At the DFT (LDA) level, Co3InPbS2 (R-3m) shows a calculated largest Eg near the Fermi energy of 0.251 eV and a calculated energy separation between the highest filled and lowest empty states of 0.251 eV.
According to DFT-HSE06, ordered AlTe₀.₅Se₀.₅ (R3m, No. 160) has a calculated largest Eg near the Fermi energy of 1.542 eV and a calculated energy separation between the highest filled and lowest empty states of 1.542 eV.
According to DFT-PBE, a neutral native oxygen interstitial in tetragonal germanium(IV) oxide (24-atom simulation cell, -2% equibiaxial strain parallel to (001)) has a calculated largest Eg near the Fermi energy of 1.497 eV and a calculated energy separation between the highest filled and lowest empty states of 1.497 eV. Experiment gives undoped GeO2 (rutile, P42/mnm) a band gap of 4.68 eV (10 K, optical absorption).
According to DFT-PBE, a neutral missing scandium atom (site 2 of 3) in yttrium scandium aluminum nitride YSc₃AlN₅ (R3m, No. 160) (30 atoms/cell) has a calculated largest Eg near the Fermi energy of 0.567 eV and a calculated energy separation between the highest filled and lowest empty states of 0.000 eV.
At the DFT-PBE level, a neutral sulfur-on-tungsten antisite defect in a sheet of ordered Mo₀.₅W₀.₅S₂ (36 atoms/cell) shows a calculated largest Eg near the Fermi energy of 0.638 eV and a calculated energy separation between the highest filled and lowest empty states of 0.455 eV.
At the HSE06@PBE level, zirconium-site bismuth in ordered Hf₀.₅Zr₀.₅O₂ (Pban, No. 50) (site fraction 1/4) shows a calculated largest Eg near the Fermi energy of 4.213 eV, a calculated energy separation between the highest filled and lowest empty states of 0.821 eV, a total magnetization of the cell of 0.999 μB and a largest single-site spin moment (m_max) of 0.161 μB.
According to DFT-HSE06, cadmium-site silver in ordered Cd₀.₅Zn₀.₅S (P3m1, No. 156) (site fraction 1/9) has a calculated largest Eg near the Fermi energy of 1.894 eV, a calculated energy separation between the highest filled and lowest empty states of 0.315 eV and a largest single-site spin moment (m_max) of 0.150 μB.
According to DFT-r2SCAN, ordered Mg₀.₇₅Cd₀.₂₅F₂ (Cmcm, No. 63) has a calculated largest Eg near the Fermi energy of 6.000 eV and a calculated energy separation between the highest filled and lowest empty states of 6.000 eV.